First-principles data

Compound & Space group & Case & Functional & Result & lab value \\
\hline
FeIr & P4/nmm, #129 & - & DFT (r2SCAN) & volume 13 A^3/atom & - \\
zinc-blende boron phosphide & - & - & r2SCAN+rVV10 & crystal density 2.98 g/cm3; energy relative to competing phases -305 meV/atom; cohesive energy per atom 5.42 eV atom⁻¹ & density 2.97 g/cm³ (cubic, theoretical density), cohesive energy 5.14 eV per atom (with the zero-point energy taken out) \\
CsTi$_{2}$Te$_{3}$ & P4/mmm, #123 & - & DFT (r2SCAN) & calculated E$_{g}$ 0.0 eV & - \\
Mo3Te6Br & P-62m & - & r2SCAN+rVV10 & volume 29 A^3/atom & - \\
Cs$_{2}$LiAlF$_{6}$ & R$\bar{3}$m, #166 & - & hybrid DFT (HSE06) & calculated E$_{g}$ 9.6 eV & - \\
CaPd2AuSb & P4/nmm & - & DFT (r2SCAN) & shear elastic modulus 32 GPa; elastic modulus 86 GPa & - \\
Co$_{9}$Ga$_{8}$Ge$_{2}$ & R$\bar{3}$m, #166 & no spin & DFT (r2SCAN) & E$_{form}$ -0.1 eV atom⁻¹ & - \\
Ni2Fe3F10 & C2/m & - & r2SCAN+U & volume 12 A^3/atom & - \\
SrAgP & P63/mmc & - & hybrid DFT (HSE06) & calculated E$_{g}$ 0.9 eV & - \\
Sc$_{2}$Mn$_{3}$Ir & P6$_{3}$/mmc, #194 & - & DFT (r2SCAN) & crystal density 7.53 g/cm3; energy relative to competing phases 18 meV/atom; cohesive energy per atom 4.60 eV atom⁻¹; DOS at E$_{F}$ 0.70 per eV per atom & - \\
Ag$_{3}$PSe$_{4}$ & Pmn2$_{1}$, #31 & - & DFT (r2SCAN) & E$_{form}$ -0.2 eV atom⁻¹ & - \\
LiHB2O4 & P1 & - & r2SCANh & volume 9 A^3/atom & - \\